Computed values

At the r2SCAN+rVV10 level, TlAsTe2 (R-3m) shows a density of 7.33 g/cc, an energy relative to competing phases of 18 meV per atom and an E_coh of 2.73 eV per atom.
At the DFT-HSE06 level, orthorhombic F6 Pb2 Sr1 (Immm) shows a calculated minimum direct energy gap of 6.25 eV, a density of 6.62 g/cc and an energy relative to competing phases of 0 meV per atom.
According to DFT-HSE06, monoclinic P2 S6 Sn1 (C2) has a calculated minimum direct energy gap of 2.59 eV and a bandgap calculated with spin–orbit coupling (SOC) of 2.54 eV. Measurements on P2 S6 Sn1 (layered rhombohedral R3) find a band gap of 2.3 eV (single crystal, UV-Vis-NIR transmission).
According to DFT-r2SCAN, tetragonal Al2 Ba2 Cs1 H11 (I4/mmm) has a magnetic moment of 0.00 μB per atom.
At the r2SCAN+rVV10 level, hexagonal Mg1 P2 W1 (P-6m2) shows a V/N of 16.3 Å^3/atom.
According to r2SCAN+rVV10, rhombohedral MnBr3 (manganese(III) bromide) (R3) has an effective hole mass m_h* along the direction of largest mass of 9.85 m₀, an energy separation between the highest and second-highest valence bands at the VBM k-point of 0.15 eV, a minimum energy separation to the next conduction band for states near the CBM of 0.12 eV and a smallest energy separation to the next band among states near the valence band maximum of 0.00 eV.
At the DFT-r2SCAN level, tetragonal ordered Na0.5Li2.5Sn (I-42d) shows a minimum plasma frequency over polarization directions of 3.63 eV, a solar-weighted absorptance of a planar surface of 39 %, a LSPR quality factor −ε′/ε″ (λ = 633 nm) of 0.00, a reflectance at 633 nm of 17 %, a reflectivity difference ΔR between polarisations at λ = 633 nm of 20 points and a ratio of the second-largest to the largest principal plasma energy of 0.86.
At the DFT-r2SCAN level, RbIr2P2 (I4/mmm) shows a ρ_ph(300 K) along the best-conducting direction (r2SCAN) of 15.64 μΩ-cm, a ratio of the largest to the smallest principal resistivity calculated with r2SCAN of 10.71, a phonon-limited resistivity at 77 K from the Ziman formula (r2SCAN) of 3.11 μΩ-cm, a r2SCAN relative temperature coefficient of the electron-phonon resistivity, d(ln ρ)/dT, at 300 K of 0.385 % per K, a Drude scattering time τ at 300 K of 18.2 fs and a plasma energy ħω_p (r2SCAN) of 3.47 eV.
At the anisotropic Eliashberg theory in PBEsol level, orthorhombic Sn2 Zr1 (Fddd) shows a T_c obtained by solving the anisotropic Eliashberg equations of 0.0 K.
At the PBE0 level, rhombohedral ordered Na0.5Li0.5NbO3 (R3) shows a formation energy from the elements of -2.63 eV per atom.
At the DFT-r2SCAN level, cubic Lu2Sn2O7 (lutetium stannate) (Fd-3m) shows a CBM effective mass of 0.34 m₀.
According to optB86b-vdW, K3AgBr4 (Pm-3m) has a calculated VBM–CBM gap of 1.41 eV.
According to DFT (LDA), tetragonal Ag1 Cl5 Pd1 Rb2 (P4/mmm) has a magnetic moment of 0.00 μB per atom.
According to DFT-PBEsol, Zr2InC MAX phase (P63/mmc) has a phonon-limited electrical resistivity at 300 K in the lowest-resistivity direction of 10.76 μΩ-cm, an electrical resistivity anisotropy ratio (max/min) of 5.08, a resistivity due to phonon scattering at 77 K, calculated with Ziman's formula of 1.99 μΩ-cm, a phonon-limited TCR at 300 K of 0.39 % per K, a Drude scattering time τ at 300 K of 23.8 fs and a plasma frequency (PBEsol) of 3.74 eV.
At the DFT-HSE06 level, Cd4AlPS4 (I-4) shows a calculated VBM–CBM gap of 2.13 eV.
At the DFT-HSE06 level, tetragonal Mg2NiH4 (dimagnesium nickel tetrahydride) (I-42m) shows a calculated minimum direct energy gap of 2.72 eV. Measurements on Mg2NiH4 (low-temperature monoclinic, C2/c) find a band gap of 1.68 eV (powder, resistivity and reflection).
At the DFT-PBEsol level, hexagonal Ac2 As1 Te1 (P63/mmc) shows a V/N of 34.4 Å^3/atom.
At the the Bethe-Salpeter equation (on r2SCAN's bands) level, hexagonal F2 H1 Mg1 Rb1 (P63/mmc) shows a total oscillator strength per unit volume of the lowest-energy bright exciton of 6.98 per nm³, a singlet–triplet energy gap ΔE_ST of 542.2 meV, a lowest bright exciton oscillator strength for optimally polarised light of 10.5 per nm³, a lowest singlet exciton binding energy from the Bethe–Salpeter equation of 1.288 eV, an energy separation from S_1 to the first bright excitonic state of 317 meV and an offset above S_1 of the lowest singlet exciton that is not optically dark of 317 meV.
At the DFT-r2SCAN level, Ta2Nb3 (Fmmm) shows a solar-weighted absorptance of a planar surface of 31 %, a LSPR quality factor −ε′/ε″ (λ = 633 nm) of 0.19, a reflectance at 633 nm of 50 % and a visible light transmittance of a 10 nm thick film of 29 %.
According to r2SCAN, of the electrons alone, at long wavelengths, rhombohedral B1 Be2 F2 Li1 O3 (R32) has a birefringence of 0.093 and a refractive index of 1.336.
At the r2SCAN+rVV10 level, orthorhombic K1 Lu1 Te3 Zn1 (Cmcm) shows a V/N of 31.6 Å^3/atom.
According to DFT-r2SCAN, alpha-mercury(II) sulfide has a high-frequency dielectric constant of 7.65. Experimentally, it has an electronic permittivity of 6.25 (α, in the basal plane).
At the G0W0@r2SCAN level, rhombohedral La1 O1 P1 Zn1 (R-3m) shows a lowest direct r2SCAN+G0W0 bandgap of 2.10 eV and a ΔE_g (direct minus fundamental, G0W0 from r²SCAN) of 0.00 eV. Experimentally, La1 O1 P1 Zn1 (P4/nmm) has a band gap of 1.5 eV (approximate).
According to DFT-r2SCAN, rhombohedral Cu4 P2 Sr1 (R-3m) (element: Cu) has a mean Cu 2p3/2 core-level shift due to screening of 0.30 eV.
According to DFT-PBEsol, tetragonal Hf2 Re1 (I4/mmm) has a magnetic moment of 0.00 μB per atom.
At the a fit to the RPA's screening (on r2SCAN's bands) level, rhombohedral Ag2 Ba1 S2 (R-3m) shows a range-separation parameter of the model dielectric function of 1.27 Å⁻¹.
According to DFT-r2SCAN, monoclinic ordered Li2Hf0.5Ti0.5N2 (P2/m) has a m*_DOS,e of 1.17 m₀, a smallest principal value of the conduction-band effective mass tensor of 0.64 m₀, a m*_e along the heaviest axis of 2.82 m₀, a splitting between the lowest and next conduction bands at the conduction band minimum of 0.28 eV, a hole density-of-states effective mass of 1.11 m₀ and a hole effective mass in the lightest direction of 0.36 m₀.
According to DFT-HSE06, rhombohedral Ca1 Hg1 O2 (R-3m) has a calculated minimum direct energy gap of 4.21 eV.
According to r2SCAN+rVV10, tetragonal Br1 H2 I1 Sr2 (P4mm) has a density of 4.50 g/cc, an energy relative to competing phases of 6 meV per atom and an E_coh of 3.42 eV per atom.
At the rev-vdW-DF2 level, rhombohedral Mg2 P2 Se6 (R-3) shows a magnetic moment of 0.00 μB per atom.
According to the Wannier-Mott model (on r2SCAN's masses and permittivity), rhombohedral ordered HgIn2Se0.5S3.5 (R3m) has a Wannier exciton Bohr radius a_X of 60.9 Å and an exciton binding energy E_b (Wannier–Mott model) of 0.015 eV.
At the r2SCAN+rVV10 level, NbBr3 (P63/mcm) shows a formation energy from the elements of -1.02 eV per atom.